First-principles data

Within GGA-PBEsol, Fe₃AlH [No. 221] is found to have an average volume per atom of 9.6 A^3/atom. SnPbSi [No. 8] was studied in PET-OMat-S (machine-learned potential), where its minimum optical phonon frequency ω_min at the Γ point (imaginary modes negative) equals 32.81 cm^-1. Within MACE-MPA-0 (machine-learned potential), 51R-SiC [R3m] (+0.75% uniaxial strain along [0001]) is found to have an average volume per atom of 10.6 A^3/atom. Measurements on unstrained SiC (51-layer polytype, R3m) find a volume of 10.34 Å³/atom (diffraction). Within SevenNet-l3i5 (machine-learned potential), Mo₇CrN₈ [No. 156] (+3.6% (0001) biaxial strain) is found to have an average volume per atom of 10.5 A^3/atom. MgGa₂S₂Se₂ [No. 5] (+2.25% (001) biaxial strain) was studied in GGA-PBEsol, where its a equals 8.008 Å, its lattice parameter b equals 10.63 Å, its c lattice constant equals 5.523 Å, its theoretical density equals 3.819 g/cm3, its mean nearest-neighbour (NN) spacing equals 2.362 Å and its shortest Ga–neighbor distance in the first coordination shell equals 2.302 Å. Ni₃Cu₃InBi [No. 6] (ε_biax = +1% in the (001) plane, all other strains zero) was studied in GGA-PBEsol, where its electronic DOS in a window of about ±0.2 eV centered on the Fermi energy equals 0.543 states/eV per atom, its strain energy equals 2.380 meV per atom and its mean biaxial stress (tension positive) equals 2.874 GPa. KLaZr₂Se₆ [No. 123] (P = 6 GPa) was studied in HSE (remark: doubtful: the step to a band edge, which was taken from another method's bands, may not hold here), where its calculated lowest direct band-gap energy E_dir equals 0.684 eV. Within GGA-PBE, α-Sn [Fd-3m] (at 0.5 GPa) is found to have an electronic DOS in a window of about ±0.2 eV centered on the Fermi energy of 0.073 states/eV per atom. nickel diantimonide (NiSb₂) [No. 58] (-1.5% (010) biaxial strain) was studied in GGA-PBE, where its calculated band gap equals 0.00 eV. InGa₃Al₂N₆ [No. 156] (-2.4% (0001) biaxial strain) was studied in PET-MAD-S 1.6 (machine-learned potential), where its strain energy equals 17.39 meV per atom and its mean biaxial stress (tension positive) equals -10.24 GPa. Within PBE+U, Pb2FeTa6O18 [Cm] is found to have an a of 9.889 Å, a lattice parameter b of 10.72 Å, a c lattice constant of 7.271 Å and a conventional unit-cell parameter β of 97.10 °. orthorhombic lithium magnesium nitride (-3% (100) biaxial strain) was studied in GGA-PBEsol, where its calculated band gap equals 2.15 eV. Measurements on unstrained LiMgN (alloy, Fm-3m) find a band gap of 3.2 eV (photoacoustic spectroscopy). Within PBEsol+D3(BJ), CdZnTe₂ [No. 115] is found to have an average volume per atom of 29.7 A^3/atom. Within GFN1-xTB (tight binding), In₂PAs [No. 115] (-1.2% (001) biaxial strain) is found to have a minimum optical phonon frequency ω_min at the Γ point (imaginary modes negative) of 29.66 cm^-1. Within PET-OMAD-S (machine-learned potential), ZrTa₅C₆ [No. 164] is found to have an average volume per atom of 11.2 A^3/atom. Within HSE, Ba₂TiRuO₆ [No. 123] (+1% (100) biaxial strain) (remark: doubtful) is found to have a net magnetic moment μ of 0.01 μ_B/atom. Within GFN1-xTB (tight binding), zinc-blende gallium arsenide is found to have a theoretical Vickers hardness (H_v, empirical model) of 4.439 GPa, a polycrystalline longitudinal sound velocity of 4.370 km s⁻¹, an aggregate shear-wave velocity V_S of 2.428 km s⁻¹ and a θ_D from elastic constants of 278.8 K. Measurements on it find a Knoop hardness of 750 kgf/mm² (50 g load), a longitudinal speed of sound of 5.15 km/s (acoustic velocity for backward Brillouin scattering), a transverse speed of sound of 3.35 km/s (300 K) and a Debye temperature of 363 K (single crystal, 300 K, calorimetric). Within PET-MAD-S 1.6 (machine-learned potential), AlB3P4 [Imm2] (remark: doubtful: it includes the strain energy of another functional's geometry) is found to have a ΔE_f of 0.15 eV per atom. Within r2SCAN+D3(BJ), SnHfSSe₃ [No. 6] is found to have a theoretical density of 6.201 g/cm3, a mean nearest-neighbour (NN) spacing of 2.613 Å, an a of 6.156 Å, a lattice parameter b of 3.733 Å, a c lattice constant of 6.602 Å and a conventional unit-cell parameter β of 91.97 °. Y₂Sc₅GaN₈ [No. 21] was studied in HSE, where its calculated band gap equals 1.37 eV. Within WC, SrLaCuO₄ [No. 42] is found to have an electronic DOS in a window of about ±0.4 eV centered on the Fermi energy of 0.258 states/eV per atom. tellurium (Te) [No. 154] (P = 4 GPa) was studied in PET-OMAD-S (machine-learned potential) (remark: doubtful), where its average volume per atom equals 28.8 A^3/atom. When Te (P3121) at ambient pressure is measured, the volume is 34.00 Å³/atom (diffraction). Within SCAN, SrCaHf₂O₆ [No. 225] (remark: doubtful) is found to have a direction-averaged hole mass m_h (harmonic mean) of 1.252 m_e. cubic Laves phase ZrZn₂ was studied in GGA-PBEsol, where its electronic DOS in a window of about ±0.2 eV centered on the Fermi energy equals 1.235 states/eV per atom.